Computed values

ordered Cd2BeS0.5Te2.5 (#156) | DD-RSH-CAM | computed band gap: 1.62 eV
chalcopyrite cadmium germanium arsenide, -3% uniaxial strain along [110] | HSE06 | computed band gap: 0.57 eV [observed: unstrained CdGeAs2 (I-42d): band gap 0.57 eV]
AlGaInBN4 (#82) | HSE06 | computed band gap: 3.14 eV
Cd4BeSeTe4 (#160) | PBEsol+D3(BJ) | computed band gap: 0.52 eV